Computed values

Formula  Symmetry  System  Method  Remark  E_form [eV per atom]  experimental value
monoclinic S2TaTe2Zr  P2/m  -  DFT (PBEsol)  doubtful: it includes the strain energy of another functional's geometry  -0.94  -
Li8Cd4Sn3Pd  Pm-3m  -  LAK  doubtful: it includes the strain energy of another functional's geometry  -0.26  -
Co2P  Pnma  -  MACE-MPA-0 (machine-learned potential)  -  -0.54  formation enthalpy = -0.65 eV/atom (298 K)
D024 HfPd3  P63/mmc  -  DFT (PBE)  -  -0.87  formation enthalpy = -354 kJ/mol, or -0.9172 eV/atom (powder, direct synthesis calorimetry)
rhombohedral HfNPPb  R3m  -  PBE+D3(BJ)  -  -0.62  -
tetragonal GaHf2  I4/mcm  -  DFT (PBE)  doubtful: it includes the strain energy of another functional's geometry  -0.38  -
orthorhombic CdIn2S4  Ama2  -  DFT (LDA)  doubtful: it includes the strain energy of another functional's geometry  -0.63  -
hexagonal ClNTi2  P-6m2  -  PET-OMAD-S (machine-learned potential)  -  -1.28  -
monoclinic Bi5SbTe9  Cm  sheet, 1-layer  r2SCAN+D3(BJ)  -  -0.19  -
monoclinic IrRu2  C2/m  -  vdW-DF-cx  doubtful: it includes the strain energy of another functional's geometry  -0.03  -
monoclinic NiPd2PtSi4  Pm  -  DFT (PBE)  doubtful: it includes the strain energy of another functional's geometry  -0.53  -
rhombohedral HfN8PbSi4  R3m  -  DFT (PBEsol)  doubtful  -0.63  -
Cs2SBr3I3  R3m  -  DFT (LDA)  -  -1.18  -
monoclinic BaCa5  C2/m  -  SevenNet-l3i5 (machine-learned potential)  -  0.01  -
CaO  -  -  DFT (LDA)  -  -3.26  formation enthalpy = -635 kJ/mol, or -3.29 eV/atom (298 K, Kubaschewski thermochemical tables)
orthorhombic Al6As2InP5  Imm2  -  DFT (PBEsol)  -  -0.48  -
trigonal AlMoSi  P3_212  -  DFT (PBE)  -  -0.39  -
monoclinic C6Mo3Ta2Zr  P2/m  -  WC  doubtful: it includes the strain energy of another functional's geometry  -0.35  -
monoclinic ordered GeS0.5Se0.5  P2_1/m  sheet, 1-layer  SevenNet-l3i5 (machine-learned potential)  doubtful: it includes the strain energy of another functional's geometry  -0.20  -
Cu2SeBr  R3m  -  MACE-MPA-0 (machine-learned potential)  -  -0.28  -
rhombohedral BaO6Ta3  R3m  -  DFT (PBEsol)  -  -2.27  -
cubic CaFH  F-43m  -  SevenNet-l3i5 (machine-learned potential)  -  -2.24  -
LaAgSb2  P4/nmm  -  DFT (PBEsol)  -  -0.78  -
MoSeTe  R3m  -  PBE+D3(BJ)  -  -0.45  -